When Zr$_5$Al$_4$(10$\bar{1}$2) surface (space group P6$_3$/mcm) is calculated with DFT-r2SCAN (remark: perhaps lowered by a distortion), the surface formation energy is 1.83 J/m2. We ran DFT-PBEsol on Ba$_3$Lu$_2$O$_5$Se (space group P4/mmm) and found that its density is 7.30 g cm⁻³. When hexagonal LaBr$_3$ (NM calculation) is calculated with DFT-r2SCAN, the density is 4.95 g cm⁻³ and the E$_{coh}$ per atom is 4.28 eV per atom. In experiments on LaBr3 (P63/m), the density is 5.07 g/cm³ (given as specific gravity) and the cohesive energy is 4.32 eV per atom (heats of formation). We ran DFT-HSE06 on zinc-blende ZnO and found that its atomic volume is 11.9 Å^3/atom. As measured, ZnO (P63mc) has a volume of 11.90 Å³/atom (293 K, diffraction). We ran VASP (HSE06) on ⅔ H + ⅓ OH on Si(111) at +2% strain and found that its ionization potential is 4.76 eV and its electron affinity is 3.73 eV. When the F–Si(O)–O–Si–NH$_2$ dimer under +2% strain is calculated with DFT-PBE, the strain plus steric repulsion energy is 0.14 eV per dimer and the ionisation energy I is 5.18 eV. We ran our DFT code (r²SCAN) on CdTe, doped with 10^17.8 cm⁻³ As, grown at 420 °C with anion share 0.2 (remark: in holes, at the solubility limit) and found that its log₁₀ of the upper limit on doping in cm⁻³ is 18.69. We ran our DFT code (r²SCAN, Freysoldt) on O$_{3c}$ vacancy with Ti and Y neighbors in HfO$_2$ under Δμ(O) = −3 eV and found that its energy depth of the first captured electron is 1.67 eV, its first-electron lattice relaxation energy E$_{rel}$ is 1.03 eV, its effective correlation energy U_eff is 0.447 eV and its binding energy (BE) is 1.35 eV. When an iodine vacancy defect (Vac$_\text{I}$) in Li$_3$LuI$_6$ (space group C2/m) is calculated with the study of a defect (r²SCAN+rVV10, against HSE06's band edges), the ΔH$_f$ of the defect at E$_F$ = E$_{VBM}$ + E$_g$/2 in its most favorable growth limit is 0.26 eV. When 10-nm-thick Ca-doped Ga$_{18}$In$_{18}$N$_{36}$ is calculated with VASP (PBE+U), the trap energy E$_T$ − E$_V$ is 0.5029 eV, the barrier to non-radiative electron capture is 0.299 eV and the common logarithm of the Shockley–Read–Hall recombination lifetime is -6.05 s. We ran r²SCAN+rVV10 on Td-WTe$_2$ and found that its formation enthalpy is -0.12 eV per atom. Experiment gives WTe2 (Pmn21) a formation enthalpy of -38 kJ/mol (single crystal, 298.15 K, fluorine combustion calorimetry). We ran vdW-DF-cx on Cs$_2$SbBr$_6$ (space group Fm$\bar{3}$m) and found that its formation enthalpy is -1.20 eV per atom. Experiment gives Cs2SbBr6 (I41/amd) a formation enthalpy of -268.3 kcal/mol, or -1.293 eV/atom (298 K).